First-principles data

Compound, Symmetry, Method, Formation energy per atom [eV per atom], expt.
U3Si, Pm-3m, MS-PBEl, -0.13, "U3Si (I4/mcm): formation enthalpy -100 kJ/mol, or -0.27 eV/atom (fluorine bomb calorimetry)"